DFT results

When ZnCd3O4 in P-43m is calculated with HSE06+D3(BJ)-ATM, the calculated bandgap energy is 1.2 eV. In the lab, ZnCd3O4 (alloy, Fm-3m) shows an optical gap of 2.8 eV.